[GGA-PBEsol] InCuAg [P3m1, #156]: formation energy = 0.13 eV per atom
[PET-MAD-S 1.6 (machine-learned potential)] calcite-type InBO3 [R-3c], -1.5% biaxial strain in the (0001) plane, other dimensions held: energy relative to the unstrained cell = 6.937 meV/atom, mean in-plane stress, positive in tension = -7.339 GPa
[DFT-LDA] FeCoNi [Imm2]: net magnetic moment = 1.63 μB per atom [experiment: Fe0.333Co0.333Ni0.333 (alloy, Fm-3m): saturation moment per atom = 1.702 μB (5 K, SQUID magnetometry)]
[MACE-MPA-0 (machine-learned potential)] Ti2PbSrO6 [Imm2, #44]: formation energy = -2.88 eV per atom
[GGA-PBE] Lu2Ge2O5 [P-3m1, #164], pressure: 3 GPa: lattice constant a = 3.380 Å, mean distance to the nearest neighbour = 2.257 Å, shortest distance from Ge to its first shell of neighbours = 2.380 Å, longest distance from Ge to its first shell of neighbours = 2.405 Å
[GGA-PBEsol] ZnCaO2 [R-3m, #166]: bulk modulus = 144 GPa
[PET-MAD-S 1.6 (machine-learned potential)] Na6NI3 [Fm-3m, #225]: lowest optical phonon at the zone centre (negative if imaginary) = -66.59 cm⁻¹
[LAK] In2Au [C2/m, #12], with the lattice vectors of CuIn2: density of states within about 0.2 eV of the Fermi level = 0.264 states/eV per atom, mean Fermi velocity = 11.85 10⁵ m/s
[HSE] GeSiO4 [Cmmm], +1.12% shear strain between [001] and [100]: computed band gap = 5.12 eV
[rigid-ion Morse (force field)] scandium aluminate [R-3c, #167], pressure: 15 GPa: volume = 9.2 Å³ per atom [experiment: ScAlO3 (Pnma) at ambient pressure: volume = 9.30 Å³/atom (293 K, diffraction)]
[GFN1-xTB (tight binding)] ReMo2WS8 [Pmm2, #25], uniaxially strained by +1.5% along [001], zero transverse strain (remark: doubtful: it relaxed to a cell whose proportions differ from the given one's by over 8%): density of states within about 0.4 eV of the Fermi level = 0.218 states/eV per atom, energy relative to the unstrained cell = 1.550 meV/atom, uniaxial stress, positive in tension = 1.972 GPa
[PBEsol+SOC] B1 indium arsenide, biaxial ε∥ = -0.8%, (111) plane: density of states within about 0.2 eV of the Fermi level = 0.564 states/eV per atom, mean Fermi velocity = 8.173 10⁵ m/s
[GGA-PBEsol] CdSnTe2, two-dimensional crystal, with the lattice vectors of SnGeTe2: density of states within about 0.2 eV of the Fermi level = 0.372 states/eV per atom
[PW91] ordered ZnSe0.5Te0.5 [P3m1, #156]: volume = 26.5 Å³ per atom
[DFT-LDA] MoSeS [C2/m]: computed band gap = 0.71 eV [experiment: MoSeS (P3m1): optical gap = 1.78 eV (film, 1 layer, 0 K, photoluminescence of the neutral exciton)]
[PBE+D3(BJ)] Sr2OTe [R-3m]: hole mass (harmonic mean over directions) = 0.378 m_e
[SevenNet-0 (machine-learned potential)] Cu2CdZnF8 [Cmme, #67]: formation energy = -1.82 eV per atom
[GGA-PBEsol] BaPbHf2O6 [Pmm2]: volume = 14.2 Å³ per atom
[GGA-PBEsol] lithium osmate [R-3c, #167], biaxial ε∥ = +3%, (0001) plane: density of states within about 0.2 eV of the Fermi level = 0.515 states/eV per atom, energy relative to the unstrained cell = 14.77 meV/atom, mean in-plane stress, positive in tension = 8.057 GPa
[GGA-PBE] Co7Zr4Ge6 [Im-3m, #229], +0.5% uniaxial deformation along [001]: density = 8.220 g/cm³, mean distance to the nearest neighbour = 2.519 Å, shortest distance from Zr to its first shell of neighbours = 2.782 Å, longest distance from Zr to its first shell of neighbours = 2.842 Å, mean transverse strain = -0.137 %
[GGA-PBE] ZrNiGe2 [Immm]: volume = 17.2 Å³ per atom
[r²SCAN] CsSbP2 [Fd-3m]: density of states within about 0.2 eV of the Fermi level = 0.916 states/eV per atom
[r2SCAN+rVV10] ordered In0.25Ga0.75P [R3m, #160], biaxial ε∥ = +2.4%, (11-20) plane: hole mass (harmonic mean over directions) = 0.252 m_e
[HSE] Ba3SnTi2O9 [P4/mmm]: computed band gap = 3.19 eV